Compound & Space group & System & Functional & Remark & Result & experimental value \\
\hline
LiIn₂GaI₄ & P2/m, monoclinic & - & MN15 & - & theoretical direct gap E_g,dir 2.393 eV & - \\
Na2In2S3Te & C2 & - & PBEsol & - & low-frequency dielectric constant 8.9 & - \\
CuGaO₂ & Pna2₁, orthorhombic & -1.6% axial strain in the [001] direction & r2SCAN & - & theoretical energy band gap 0.25 eV & unstrained CuGaO2 (Pna21): band gap 1.47 eV (powder, diffuse reflectance absorption edge) \\
VCrFe₄ & F4̄3m, cubic & - & PBEsol & doubtful & net magnetic moment μ 0.27 μB per atom & - \\
LuHfIn & P4/nmm, tetragonal & - & MACE-MPA-0 (machine-learned potential) & - & elastic constant C44 20.70 GPa; isotropic Poisson ratio (VRH) 0.327; longitudinal sound velocity v_l (polycrystalline) 3.485 km s⁻¹; shear sound speed (polycrystalline) 1.767 km s⁻¹; Θ_D (elastic) 201.5 K & - \\
SnCl₂ & Fm3̄m, cubic & - & SevenNet-l3i5 (machine-learned potential) & doubtful: it includes the strain energy of another functional's geometry & formation energy per atom -0.99 eV per atom & SnCl2 (Pnma): formation enthalpy -325.1 kJ/mol (298 K, tabulated standard enthalpy of formation) \\
Ga₂Al₅P₇ & R3m, rhombohedral & - & r2SCAN & - & mass per unit volume 2.853 g/cm3; ⟨d_NN⟩ 2.366 Å; unit cell dimension a 3.866 Å; c-axis length 66.26 Å; mean bond length between the P site and its 4 nearest neighbours 2.367 Å & - \\
Ti₄Ir₂Si₃Ge & Immm, orthorhombic & - & r2SCAN & - & density of states N(E) averaged over approximately E_F ± 0.4 eV 0.487 states/eV per atom; ΔE vs. Amm2 order -1.058 meV per atom & - \\
NaLi2AcP2 & P-3m1 & - & PET-OMat-S (machine-learned potential) & - & min. optical phonon freq. at Γ (imag. as negative) 96.74 cm^-1 & - \\
BaYMn₂O₆ & P4/mmm, tetragonal & - & LDA+U+SOC & - & theoretical energy band gap 0.00 eV & - \\
VNbO5 & P4/nmm & +0.75% uniaxial strain along [100] & optB88-vdW & - & harmonic mean of the directional hole effective masses 2.236 mₑ; strain energy per atom 0.322 meV per atom; tension-positive uniaxial stress 1.025 GPa & - \\
Ba₂UP₂O₁₀ & C2/m, monoclinic & - & r2SCAN & doubtful & harmonic mean of the directional hole effective masses 3.070 mₑ & - \\
MnCu₅Al & P4/mmm, tetragonal & fixed MnAu₅Al cell & PBEsol & - & density of states N(E) averaged over approximately E_F ± 0.4 eV 0.493 states/eV per atom; highest spin moment of any atom 4.039 Bohr magnetons & - \\
Cd2LaPt & Cmcm & - & PBEsol & - & Θ_D (elastic) 215.2 K & - \\
Al₂Se₃ & C2/c, monoclinic & - & r2SCAN & - & theoretical energy band gap 0.51 eV & Al2Se3 (wurtzite, P63mc): band gap 3.1 eV (298 K) \\
TiNi₄Al₅ & P4/mmm, tetragonal & biaxially strained by -2% in the (001) plane & HSE12 & - & theoretical energy band gap 0.00 eV & - \\
InSeCl & P3m1 & - & r²SCAN+D3(BJ) & - & cell volume per atom 26.6 Å3/atom & - \\
Cs₂Rb₂KCuSb₂ & R3̄m, rhombohedral & (101̄0)-plane biaxial strain: +2%, cell clamped out of plane & r2SCAN & doubtful & harmonic mean of the directional hole effective masses 1.784 mₑ & - \\
LaSeF & P63/mmc & - & PBEsol & - & low-frequency dielectric constant 18.7 & - \\
CoSe₂ & C2/m, monoclinic & under 3 GPa & r2SCAN & - & cell volume per atom 16.7 Å3/atom & CoSe2 (Pa-3) at ambient pressure: volume 16.76 Å³/atom (diffraction) \\
CuAgC₈N₆ & Cm, monoclinic & - & HSE06+D3(BJ) & - & theoretical direct gap E_g,dir 4.241 eV & - \\
Ca₂V₃O₈ & C2/m, monoclinic & biaxially strained by +1.5% in the (001) plane & PBEsol+DMFT & - & theoretical energy band gap 0.59 eV & - \\
Au6Cu2Zn & Fmmm & - & PBEsol & - & cell volume per atom 15.4 Å3/atom & - \\
MgZrCoIn & P4₂/mmc, tetragonal & - & r2SCAN & doubtful: it includes the strain energy of another functional's geometry & ΔE vs. F4̄3m order 127.1 meV per atom & - \\
Mo₃ReSe₄Te₄ & Pm, monoclinic & +1% axial strain in the [010] direction & r²SCAN+rVV10 & - & cell volume per atom 23.1 Å3/atom & - \\
Ta₂MoO₈ & Cmm2, orthorhombic & biaxially strained by +1.6% in the (100) plane & r2SCAN & - & harmonic mean of the directional hole effective masses 2.494 mₑ; strain energy per atom 7.640 meV per atom; ⟨σ_∥⟩ (tension positive) 5.535 GPa & - \\
Rb3KIn4Bi4H4 & R3m & - & r2SCAN & - & formation energy per atom -0.32 eV per atom & - \\
AgAlSe₂ & Amm2, orthorhombic & - & SOGGA & doubtful: it includes the strain energy of another functional's geometry & formation energy per atom -0.37 eV per atom & - \\
Mo₃Al₂ & P4/mbm, tetragonal & under 10 GPa & MS-PBEl & - & reflectance (589 nm) 46.57 %; real refractive index (589 nm) 3.687; extinction coefficient at 589 nm 2.374; real refractive index (193 nm) 1.504; extinction coefficient at 193 nm 1.831 & - \\
Ta3PdAu2 & P4/mmm & - & SOGGA11 & - & cell volume per atom 17.1 Å3/atom & - \\
W₆NiGa & Pm3̄, cubic & biaxially strained by +2.4% in the (110) plane & LAK & - & density of states N(E) averaged over approximately E_F ± 0.2 eV 0.549 states/eV per atom & - \\
Ag2AuSbTe4 & I-42m & - & MACE-MPA-0 (machine-learned potential) & - & elastic constant C44 10.38 GPa; isotropic Poisson ratio (VRH) 0.414; longitudinal sound velocity v_l (polycrystalline) 2.653 km s⁻¹; shear sound speed (polycrystalline) 1.016 km s⁻¹; Θ_D (elastic) 105.9 K & - \\